First-principles data

MnAu₅Sb (P4/mmm) by r2SCAN -> net magnetization 0.66 Bohr magnetons per atom
Mn₄Fe₃Ni (P4̄m2) by PBEsol (remark: doubtful) -> net magnetization 0.26 Bohr magnetons per atom
Ta3RhFe2Al3 (P-62m), on the lattice of Hf3RhFe2Al3 by HSE06 -> net magnetization 0.46 Bohr magnetons per atom
FeCo₄Zn (C2/m) by PBEsol -> net magnetization 1.38 Bohr magnetons per atom
VMnNi₂ (I4/mmm) by PBEsol+SOC (remark: doubtful) -> net magnetization 0.54 Bohr magnetons per atom
WIrCoCu (F4̄3m) by WC (remark: doubtful) -> net magnetization 0.26 Bohr magnetons per atom
MnRe₂O₈ (P3̄m1), +0.5% biaxial strain in the (0001) plane by OFR2 (remark: not the ground state) -> net magnetization 0.45 Bohr magnetons per atom
PtPdNi₂ (R3̄m), spins ferromagnetic by PBEsol -> net magnetization 0.41 Bohr magnetons per atom
HfZrVS₆ (R3), on the lattice of HfZrVSe6 by r2SCAN+D3(BJ) -> net magnetization 0.11 Bohr magnetons per atom
Co₂B (I4/mcm) by revTPSS -> net magnetization 0.77 Bohr magnetons per atom [experimental value: saturation moment per atom = 0.5222 μB (single crystal, easy-axis spontaneous magnetization from Arrott-Belov plots)]
FeCo₃Pd (Imm2) by HISS -> net magnetization 1.85 Bohr magnetons per atom
Fe₂Pt (C2/m), at 3 GPa by MGGAC -> net magnetization 2.07 Bohr magnetons per atom
Ba2Cr4As4N (Pmmm), spins ferromagnetic by SCAN+rVV10 -> net magnetization 0.97 Bohr magnetons per atom
MnFe₂Ni (P4/mmm), +0.8% biaxial strain in the (001) plane by OFR2 (remark: doubtful) -> net magnetization 0.78 Bohr magnetons per atom
OsF₆ (P3̄1m) by r2SCAN+D3(BJ) -> net magnetization 0.29 Bohr magnetons per atom
HfMn₂Hg₃ (P4/mmm) by HLE17 -> net magnetization 0.00 Bohr magnetons per atom
Bi₂MnAlO₆ (P4/mmm) by HSEsol -> net magnetization 0.40 Bohr magnetons per atom
GdOH (R3̄m), +1.5% biaxial strain in the (0001) plane by PBEsol -> net magnetization 2.33 Bohr magnetons per atom
MoSbF₆ (R3̄), on the lattice of MoBiF6 by PBEsol -> net magnetization 0.38 Bohr magnetons per atom
FeTl2 (I41/amd) by optB88-vdW -> net magnetization 0.74 Bohr magnetons per atom
FeGe₂SeTe₂ (Immm) by PBEsol (remark: not the ground state) -> net magnetization 0.59 Bohr magnetons per atom
U2Mn (P6/mmm) by r2SCAN (remark: doubtful) -> net magnetization 0.63 Bohr magnetons per atom
SrMnTeO6 (P312) by LDA+U -> net magnetization 0.33 Bohr magnetons per atom
Co₅Al (P4/mmm) by rev-vdW-DF2 -> net magnetization 1.13 Bohr magnetons per atom
Pt₃FePdNi₃ (P4mm) by HSE06 -> net magnetization 0.96 Bohr magnetons per atom
Fe₅Co₂Pt (I4̄m2) by MN15-L (remark: doubtful: the cells may differ in a second way, such as a distortion that only some of them made, so their differences needn't come from the stated change) -> net magnetization 2.33 Bohr magnetons per atom
V₂MnPd₉ (P4/mmm), on the lattice of Nb2MnPd9 by r2SCAN -> net magnetization 0.59 Bohr magnetons per atom
Mn₂Mo₃Pt₂Ni₃ (P4/mmm), +1% biaxial strain in the (110) plane by BEEF-vdW -> net magnetization 0.78 Bohr magnetons per atom
Mn₂Co₃Sn (P3̄m1) by HSE06 -> net magnetization 1.87 Bohr magnetons per atom
Fe₄Co₄PtNi (Amm2), -3% uniaxial strain along [001] by PBEsol -> net magnetization 1.71 Bohr magnetons per atom
K2NiF4-type La₂NiO₄ by r2SCAN -> net magnetization 0.28 Bohr magnetons per atom
FeNiTi2O6 (R3) by SCAN -> net magnetization 0.60 Bohr magnetons per atom